First-principles data

* KF [Fm-3m]: r2SCAN meta-GGA volume 18.8 Å³/atom [experimental value: volume = 19.11 Å³/atom (diffraction)]
* TiSi [Cmmm], +1.5% biaxial strain in the (001) plane: PET-OMAD-S (machine-learned potential) volume 14.3 Å³/atom
* WSSe [Cm, #8]: PBE+D3(BJ) volume 18.7 Å³/atom
* Pb$_2$CaMoO$_6$ [Fm$\bar{3}$m, #225]: DFT (PBEsol) volume 14.0 Å³/atom
* Ni$_2$MgGe [Fm$\bar{3}$m, #225]: DFT (PBE) volume 13.2 Å³/atom
* hexagonal BaTiS$_3$ [P6$_3$/mmc, #194]: DFT (PBE) volume 23.5 Å³/atom [experimental value: volume = 22.92 Å³/atom (diffraction)]
* TiCoNi$_2$Al$_2$ [P3m1, #156]: MACE-MPA-0 (machine-learned potential) volume 12.4 Å³/atom
* AlB$_4$N$_5$ [Cm, #8], under 4 GPa: DFT-LDA volume 8.2 Å³/atom
* TiNbN$_2$ [P4/mmm, #123]: SCAN volume 10.1 Å³/atom
* NbP [I4$_1$md, #109]: PET-OMAD-S+D3(BJ) (machine-learned potential) volume 15.0 Å³/atom
* PtReS4 [P2/m]: optB88-vdW volume 18.7 Å³/atom
* ZrTaCN [R3m, #160], +4.5% (0001) biaxial strain: DFT (PBE) volume 12.4 Å³/atom
* Sr$_3$ZrTi$_2$O$_9$ [P4/mmm, #123]: rigid-ion Morse (force field) volume 12.9 Å³/atom
* KBiHf$_2$O$_6$ [Pmm2, #25], under 10 GPa: DFT (PBEsol) volume 13.3 Å³/atom
* Hf$_3$VO$_8$ [Amm2, #38]: MACE-MPA-0 (machine-learned potential) volume 11.0 Å³/atom
* Ge2Sb2Te5 [Cm], +3% uniaxial strain along [001]: PET-MAD-S 1.6 (machine-learned potential) volume 32.5 Å³/atom
* ZnSn7O8 [I4mm]: MACE-MPA-0+D3(BJ) (machine-learned potential) volume 17.7 Å³/atom
* Zr$_2$InS$_3$ [P$\bar{3}$m1, #164], -0.8% (10$\bar{1}$0) biaxial strain: DFT (PBE) volume 21.8 Å³/atom
* cristobalite-like BPO$_4$, -2% (001) biaxial strain: PET-OMat-S (machine-learned potential) volume 10.7 Å³/atom [experimental value: unstrained BPO4 (I-4): volume = 10.38 Å³/atom (diffraction)]
* TaNbC2 [R-3m], +1% uniaxial strain along [11-20]: DFT (PBE) volume 11.2 Å³/atom
* Pb$_2$TiTaO$_6$ [P4/mmm, #123], [100] axis strained uniaxially by -1%: SevenNet-l3i5 (machine-learned potential) volume 13.2 Å³/atom
* Sn2GeSi [Pmm2], +0.5% uniaxial strain along [001]: GFN1-xTB (tight binding) volume 27.7 Å³/atom
* tetragonal BaTiO3 [P4mm], +0.5% biaxial strain in the (001) plane: rigid-ion Morse (force field) (remark: doubtful) volume 12.9 Å³/atom [experimental value: unstrained BaTiO3 (P4mm): volume = 12.86 Å³/atom (diffraction)]
* Heusler Ni2MnSn [Fm-3m], -1.6% biaxial strain in the (111) plane: DFT (PBEsol) volume 13.0 Å³/atom [experimental value: unstrained Ni2MnSn (Fm-3m): volume = 13.91 Å³/atom (diffraction)]